Computed values

With PET-OMat-S (machine-learned potential), we obtain for Li2MnSiTe4 in I-42m, #121 (on the lattice of MgLi2SiTe4) a bulk modulus of 25 GPa. Calculations on Cu2GaAlO4 in P-3m1 (-0.8% biaxial strain in the (0001) plane) with PBEsol yield an energy relative to the unstrained cell of 2.145 meV/atom. Calculations on Ba2Mg6GaSi2 in Cm with v2-sregTM yield a density of states within about 0.4 eV of the Fermi level of 0.445 states/eV per atom. Calculations on MoRh intermetallic in P4/mmm, #123 with PBEsol+SOC yield a calculated band gap of 0.00 eV. Measurements on MoRh (phase not stated) find a band gap of 0 eV (a metal, no gap). With PET-OMAD-S (machine-learned potential), we obtain for Mg2GeSiN4 in I-4, #82 (remark: without LO-TO splitting) a highest zone-center phonon of 799 cm-1. With PBEsol, we obtain for ScB4P5 in I-4, #82 a volume of 13.6 Å³/atom. Calculations on D019 SnTi3 with PBEsol yield a density of states within about 0.2 eV of the Fermi level of 1.078 states/eV per atom. With HSE06, we obtain for body-centered cubic Ag (+3.6% uniaxial strain along [001]) a calculated band gap of 0.00 eV. When unstrained Ag (Fm-3m) is measured, the band gap is 0 eV (a metal, no gap). Calculations on sodium indium iron oxide (Na2InFeO4) in P2/m, #10 with PBEsol yield a formation energy of -1.54 eV/atom. Calculations on CH2As4 in P1, #1 with rev-vdW-DF2 yield a hole mass (harmonic mean over directions) of 0.664 m_e, a shear modulus (Hill average) of 8.31 GPa, a Young's modulus (Hill average) of 20.82 GPa and a Poisson's ratio (Hill average) of 0.252. With r2SCAN, we obtain for Ti2Ni3 intermetallic in Cmcm, #63 (+1% uniaxial strain along [100]) a longest distance from Ni to its first shell of neighbours of 2.825 Å and a mean transverse strain of -0.289 %. With PBEsol, we obtain for LuZrFeGe2 in C2/m a density of states within about 0.2 eV of the Fermi level of 0.675 states/eV per atom.